DFT results

Q: What does MACE-MPA-0 (machine-learned potential) give for LaAs3O8 (space group Cm)?
A: The lowest optical phonon frequency at Γ (imaginary shown as negative) is -162.9 1/cm.

Task: estimate the LDA result for titanium molybdenum germanide (TiMoGe) (space group R3m).
Answer: density of states within about 0.2 eV of the Fermi energy 0.980 states/eV per atom and average electron speed at the Fermi level 2.932 10⁵ m/s

Q: What does GLLB-SC give for hafnium zirconium tin sulfide (Hf2ZrSnS8) (space group P-42m) (at 5 GPa)?
A: The average electron effective mass is 0.40 m0.

Task: estimate the PBE result for Ti6BSi2 (space group P-62m) ((0001) plane strained biaxially by +1.6%).
Answer: volume 15.0 Å3/atom
Experimentally, unstrained Ti6BSi2 (P-62m) has a volume of 14.86 Å³/atom (diffraction).

Task: estimate the PET-OMat-S (machine-learned potential) result for ordered CdS0.5Se0.5 (space group I212121) ((001) plane strained biaxially by +1%).
Answer: strain energy per atom 0.740 meV/atom and mean in-plane stress σ_∥ (positive = tensile) 0.430 GPa

Task: estimate the PBEsol result for hexagonal YPdAl (space group P-62m).
Answer: formation enthalpy -0.89 eV atom⁻¹

Task: estimate the r²SCAN+rVV10 result for GdYO2 (space group R3m).
Answer: average electron speed at the Fermi level 1.942 10⁵ m/s and maximum local spin moment 6.901 μ_B

Task: estimate the PBEsol result for wurtzite MgTe (space group P63mc).
Answer: density 3.784 g/cm³, nearest-neighbor distance averaged over all atoms 2.786 Å, unit-cell edge length a 4.559 Å, unit-cell edge length c 7.408 Å and mean distance between the magnesium site and the 4 closest atoms 2.787 Å
Measurements on it find a density of 3.85 g/cm³ (wurtzite) and a = 4.52, c = 7.33 Å (wurtzite).

Q: What does HSE06+D3(BJ) give for Cs3Rb5O4 (space group Cm) (Cm order with 42% unlike pairs)?
A: The calculated electronic band gap is 1.48 eV.

Task: estimate the revPBE result for In6PAs3Sb2 (space group P3m1).
Answer: calculated electronic band gap 0.00 eV

Q: What does r²SCAN+rVV10 give for hafnium zirconium niobium oxide (HfZr2NbO8) (space group R-3m) (remark: doubtful)?
A: The density of states within about 0.4 eV of the Fermi energy is 0.322 states/eV per atom.

Q: What does r2SCAN give for the Ag-In compound AgIn3 (space group Cmmm)?
A: The unit-cell edge length a is 6.219 Å, the lattice parameter b is 8.833 Å, the unit-cell edge length c is 3.417 Å, the density is 8.004 g/cm³ and the nearest-neighbor distance averaged over all atoms is 3.110 Å.